DFT results

1. ordered Ga₀.₄Al₀.₆N (space group R3m): DFT-r2SCAN mean electron mass 0.25 m_e
2. Ga3AlN2As2 (space group R3m): PET-OMat-S (machine-learned potential) lowest optical phonon at the zone centre (negative if imaginary) 52.39 cm⁻¹
3. NiPdZn₅ (space group P4/mmm): DFT-PBEsol bulk modulus 123 GPa
4. Hf₃Mg₂ (space group R-3m): DFT-r2SCAN density of states within about 0.2 eV of the Fermi level 1.121 states/eV per atom
5. CrFe₂Rh (space group I4/mmm): RPA@PBEsol (remark: doubtful: it includes the strain energy of another functional's geometry) energy of formation 0.00 eV/atom
6. NiCoGe₄ (space group Cmmm): SevenNet-l3i5 (machine-learned potential) (remark: doubtful: it relaxed to a cell whose proportions differ from the given one's by over 8%) volume 17.0 Å³/atom
7. In3Al2P2As3 (space group R3m): PET-OMat-S+D3(BJ) (machine-learned potential) bulk modulus 65 GPa
8. V₂Au (space group C2/m): DFT-HSE06 volume 14.5 Å³/atom
9. Sc2TiO5 (space group Cmc21): DFT-HSE06 density 3.618 g/cm³, mean distance to the nearest neighbour 1.930 Å, lattice constant a 14.66 Å, lattice constant b 5.083 Å, lattice constant c 5.367 Å, mean distance from the Ti site to its 4 nearest neighbours 1.801 Å
10. Ca2HgGe (space group Fm-3m): RPA@r2SCAN energy of formation -0.57 eV/atom
11. TaAlSn (space group Imma): r2SCAN-L volume 22.8 Å³/atom
12. OsIr₃ (space group Cmmm): DFT-r2SCAN density of states within about 0.2 eV of the Fermi level 0.804 states/eV per atom, mean Fermi velocity 6.929 10⁵ m/s, Drude plasma energy (mean over directions) 9.406 eV, resistivity times mean free path, ρλ (mean over directions) 4.379 10⁻¹⁶ Ω m²
13. Pt2AgAu (space group P2/m), +2% biaxial strain in the (001) plane: PET-MAD-S 1.6 (machine-learned potential) energy relative to the unstrained cell 11.38 meV/atom, mean in-plane stress, positive in tension 5.148 GPa
14. Sc₂PbTiO₆ (space group R3): MACE-MPA-0 (machine-learned potential) bulk modulus 139 GPa
15. Ba₂CuAuO₄ (space group P4/mmm), (100) biaxial strain, ε_∥ = -3%, ε_⊥ = 0: SevenNet-0 (machine-learned potential) lowest optical phonon at the zone centre (negative if imaginary) 56.25 cm⁻¹
16. GeSn2Se6 (space group C2/m): DFT-HSE06 mean electron mass 0.35 m_e
17. Ca₂YAuO₆ (space group Fm-3m): DFT-PBEsol (remark: without LO-TO splitting) top optical phonon 817 cm-1
18. B₂Al₂NP₃ (space group C2): DFT-HSE06 theoretical band gap 0.87 eV
19. HfNiAl₅ (space group P4/mmm): MS2 energy of formation -0.41 eV/atom
20. ordered InGa₀.₅Al₀.₅Sb₀.₅As₂.₅ (space group Cm), +1.5% strain applied along the [001] axis: DFT-PBEsol theoretical smallest direct gap 0.662 eV
21. ordered CuIn₀.₅Ga₀.₅Te₂ (space group I-42m), +1% biaxial strain parallel to (001): DFT-HSE06 theoretical band gap 0.75 eV; vs measured: CuIn0.5Ga0.5Te2 (alloy, I-42d): band gap = 1.27 eV (film, optical absorption)
22. rocksalt ZnO (space group Fm-3m), +1% strain applied along the [001] axis: DFT-HSE06 theoretical band gap 2.65 eV; vs measured: unstrained ZnO (wurtzite, P63mc): band gap = 3.2 eV
23. Sc₂Co₃Ga (space group R-3m): DFT-r2SCAN lowest optical phonon at the zone centre (negative if imaginary) 85.54 cm⁻¹
24. ordered MgSb₁.₅As₀.₅ (space group C2): DFT-HSE06 density 4.643 g/cm³, mean distance to the nearest neighbour 2.688 Å, lattice constant a 9.517 Å, lattice constant b 8.679 Å, lattice constant c 4.901 Å, β of the conventional cell 120.2 °
25. Co4N (space group Pm-3m), -3% biaxial strain in the (111) plane: DFT-PBEsol density of states within about 0.2 eV of the Fermi level 1.286 states/eV per atom, spin polarisation near the Fermi level -71.14 %, largest spin moment on one atom 1.916 μB, energy relative to the unstrained cell 21.05 meV/atom, mean in-plane stress, positive in tension -11.68 GPa; vs measured: Co4N (Pm-3m): ordered moment = 1.43 μB (film, for Co, 300 K, XMCD)
26. ordered CuGa₀.₅Al₀.₅Se₀.₅S₁.₅ (space group P1): PET-OMat-S (machine-learned potential) bulk modulus 74 GPa
27. YCuC₂ (space group Amm2): MACE-MPA-0 (machine-learned potential) energy of formation -0.11 eV/atom
28. α-cristobalite GeO₂ (space group P4₁2₁2), +1% biaxial strain parallel to (110): r2SCAN+D3(BJ)-ATM energy relative to the unstrained cell 0.399 meV/atom, mean in-plane stress, positive in tension 0.446 GPa
29. SrCaAuSb (space group F-43m), cell parameters taken from SrCaAuBi: DFT-r2SCAN mean distance to the nearest neighbour 3.371 Å, mean distance from the Sb site to its 8 nearest neighbours 3.371 Å
30. RuCoNiAl₃ (space group P4mm), +2% biaxial strain parallel to (110): DFT-HSE06 (remark: without LO-TO splitting) top optical phonon 391 cm-1
31. TiIr (space group Cmcm): HISS theoretical band gap 0.00 eV; vs measured: TiIr (phase not stated): band gap = 0 eV (a metal, no gap)
32. Li₃H₂At (space group I4/mmm): DFT-r2SCAN theoretical band gap 3.62 eV